| formula | space group | case | theory | remark | result | experiment |
|---|---|---|---|---|---|---|
| HgMn2Te3 | Imm2 | - | r2SCAN+rVV10 | not the ground state | magnetic moment 1.67 μB/atom | - |
| Pb4Al2TaNbO12 | I4/mmm | - | MACE-MPA-0 (machine-learned potential) | - | shear modulus (VRH average) 93.64 GPa; Young's modulus (Voigt–Reuss–Hill average) 236.8 GPa; C11 300.0 GPa; C12 104.0 GPa; C13 114.4 GPa; C33 247.9 GPa | - |
| Hg3Bi2 | Pn-3m | - | PBE | - | lattice parameter a 7.115 Å; calculated density 9.401 g/cm3; mean nearest-neighbor separation 3.081 Å | - |
| TiSiO4 | Cmmm | with the lattice vectors of SnSiO4 | r2SCAN | - | effective mass of electrons 0.90 m0 | - |
| MnPdAs | P-62m | - | PBE | - | density of electronic states g(E) within roughly 0.2 eV on either side of the Fermi level 0.428 states/eV per atom; spin polarization P close to the Fermi level 17.93 %; largest local magnetic moment (spin contribution) 3.798 μ_B | - |
| alpha-Sn | - | - | LDA | - | density of electronic states g(E) within roughly 0.2 eV on either side of the Fermi level 0.029 states/eV per atom; shear modulus (VRH average) 27.81 GPa; Young's modulus (Voigt–Reuss–Hill average) 69.36 GPa; C11 72.33 GPa; C12 32.37 GPa; C44 34.71 GPa | C11 70 GPa (inelastic neutron scattering data), C12 29.3 GPa (gray tin, 300 K), C44 36.2 GPa (semiconducting form); Sn (I41/amd): shear modulus 20 GPa; Sn (tetragonal, I41/amd): Young's modulus 54.3 GPa (polycrystal) |
| NbTaK6Se8 | R3 | - | PET-MAD-S 1.6 (machine-learned potential) | - | lowest zone-centre optic mode frequency (negative when imaginary) 21.66 cm⁻¹ | - |
| ZrHf | P-6m2 | at 1.5 GPa | PBEsol | - | relative change in volume ΔV/V0 -1.363 % | - |
| Ag5Cl4Br | C2/m | - | PBEsol | - | shortest Br–X distance (X in the first shell) 2.783 Å; longest Br–X distance (X = first-shell neighbor) 2.811 Å | - |
| fluorite-type Ga2Au | - | - | RPBE | - | lowest zone-centre optic mode frequency (negative when imaginary) 124.1 cm⁻¹ | - |
| GaN | - | sheet | SCAN | - | E_vac − E_VBM 5.57 eV | - |
| Mn2BaO4 | Cmcm | - | r2SCAN | - | magnetic moment 1.14 μB/atom | - |
| high-temperature hexagonal CuCsCl3 | P6_3/mmc | at 1 GPa | PBE | - | relative change in volume ΔV/V0 -5.765 % | - |
| Mg4TeO7 | F-43m | - | PBEsol | - | lattice parameter a 8.600 Å; calculated density 3.518 g/cm3; mean nearest-neighbor separation 1.915 Å; shortest Te–X distance (X in the first shell) 1.972 Å; longest Te–X distance (X = first-shell neighbor) 1.972 Å | - |
| Sn5STe4 | I4/mmm | under biaxial strain of +1% in the (001) plane, other dimensions fixed | PBE | - | elastic strain energy 2.201 meV atom⁻¹; average in-plane stress (tensile positive) 1.108 GPa | - |
| ZrHfLaNaO6 | I-4 | - | PBE | - | calculated direct band gap 3.892 eV | - |